First-principles data

When MoAl5 (R32) is calculated with EAM (force field) (remark: doubtful: it relaxed to a cell whose proportions differ from the given one's by over 8%), the elastic stiffness constant C44 is 12.51 GPa, the VRH Poisson's ratio is 0.370, the polycrystalline longitudinal sound velocity is 5.156 km/s, the vt (polycrystal) is 2.341 km/s and the Debye temperature (elastic) is 304.5 K.
When C14 Laves phase TiCr₂ (-2.25% (10-10) biaxial strain) is calculated with r2SCAN, the mean atomic volume is 12.9 Å³ per atom. In the lab, unstrained TiCr2 (P63/mmc) shows a volume of 14.05 Å³/atom (diffraction).
When Pb₃ZrTiRuO₉ (No. 38) ((100) in-plane biaxial strain of +2.4%, no out-of-plane cell relaxation) is calculated with MACE-MPA-0 (machine-learned potential), the strain energy per atom is 10.53 meV/atom and the average in-plane stress (tensile positive) is 4.693 GPa.
We ran LDA on Au₅NiP (No. 123) and found that its calculated VBM–CBM gap is 0.00 eV.